Relaxed structures from a DFT study of Mg on Nb's site in Nb2O5 (C2/c)

They can include metastable forms and reference structures, such as a clean host or a free molecule. Learned potentials proposed many of the starting structures, and made any amorphous part.

A periodic cell (MgNb19O50, charge -1, net moment 2 μB), relaxed in DD-RSH-CAM with forces of up to 0.14 eV/Å left:
70
Lattice="6.3972 -7.3394 0.0298 -7.8231 -2.4465 5.3619 -4.9713 -7.3394 -5.4214" pbc="T T T"
Nb -0.853 -13.454 -4.086
Nb -3.552 -11.001 -4.026
O -5.363 -6.819 -4.036
Mg -3.401 -6.16 -3.885
O -1.756 -14.996 -3.39
O -1.734 -10.123 -3.391
O 2.146 -11.967 -2.778
O -4.204 -9.519 -2.808
O -0.746 -12.517 -2.606
O -7.154 -10.022 -2.633
O -0.768 -7.59 -2.61
O -3.213 -11.89 -2.05
O 3.164 -9.455 -2.03
O -3.225 -7.028 -1.961
Nb -4.212 -13.431 -1.392
Nb -1.444 -10.95 -1.371
Nb 2.161 -11.011 -1.357
O 0.347 -10.374 -1.357
Nb -7.819 -8.541 -1.421
O -6.038 -7.894 -1.394
Nb -1.459 -6.093 -1.375
O -6.014 -12.878 -1.333
Nb -4.228 -8.506 -1.337
Nb 2.144 -6.102 -1.335
O 0.366 -5.494 -1.338
O -8.797 -11.943 -0.75
O -2.498 -14.379 -0.695
O -2.439 -9.44 -0.688
O 3.964 -7.017 -0.662
O -2.442 -4.561 -0.684
O -4.849 -14.983 -0.252
O -4.915 -10.018 -0.118
O 1.487 -7.61 -0.115
O -4.921 -5.129 -0.097
O 1.463 -2.72 -0.089
O -7.818 -9.509 0.042
O -7.856 -14.446 0.072
O -1.468 -11.972 0.06
O -1.457 -7.063 0.104
O -1.482 -2.19 0.08
O -10.235 -10.22 0.536
O -3.947 -12.547 0.66
O -3.957 -7.642 0.687
O 2.431 -5.219 0.697
O -3.95 -2.756 0.705
O -6.754 -11.627 1.263
Nb -4.992 -11.052 1.329
Nb -8.627 -11.012 1.268
O -0.371 -9.191 1.335
Nb -2.19 -8.578 1.327
O -6.759 -6.728 1.303
Nb -8.599 -6.15 1.307
Nb -2.189 -3.697 1.321
Nb 1.421 -8.597 1.367
Nb -4.99 -6.106 1.381
O -0.373 -4.278 1.368
O -3.154 -10.084 2.004
O -9.469 -7.619 2.023
O -3.126 -5.21 2.014
O 0.769 -7.037 2.526
O -5.648 -9.539 2.564
O -5.606 -4.652 2.629
O -8.561 -5.107 2.75
O -2.171 -7.591 2.792
O -4.68 -2.103 3.341
O -4.657 -7.036 3.371
Nb -2.89 -10.998 3.999
Nb -2.87 -6.105 4.032
O -1.078 -10.368 4.074
Nb -5.675 -3.58 4.094
